compound & symmetry & case & method & remark & result & experiment \\
\hline
SiSn & Pmma, No. 51 & -1.5% biaxial strain in the (001) plane & GFN1-xTB (tight binding) & - & strain energy 3.026 meV/atom; ⟨σ$_∥$⟩ (tension positive) -1.096 GPa & - \\
rock-salt ScN & Fm-3m & - & LDA & - & atomic volume 10.9 Å^3/atom & volume = 11.39 Å³/atom (diffraction) \\
Cd$_2$SeTe & P-4m2, No. 115 & - & BLYP & - & incompressibility 35 GPa & - \\
LaY2LuO6 & P3m1 & - & WC & doubtful & conduction-band effective mass 1.62 m_0 & - \\
Cd$_2$Br$_3$I & P-6m2, No. 187 & - & LDA & - & crystal density 4.792 g/cc; nearest-neighbor distance averaged over all atoms 2.679 Å; unit-cell parameter a 4.673 Å; unit-cell parameter c 10.84 Å; mean bond length between the Cd site and its 5 nearest neighbours 2.704 Å & - \\
Heusler Co2MnSi & Fm-3m & - & MACE-MPA-0 (machine-learned potential) & - & atomic volume 11.0 Å^3/atom & volume = 11.09 Å³/atom (diffraction) \\
Zn$_2$SSe & P3m1, No. 156 & at 3 GPa & HSE06 & - & computed energy gap 2.64 eV & - \\
cubic BaCl$_2$ & - & +1.5% uniaxial strain along [001] & GLLB-SC & doubtful & conduction-band effective mass 0.90 m_0 & - \\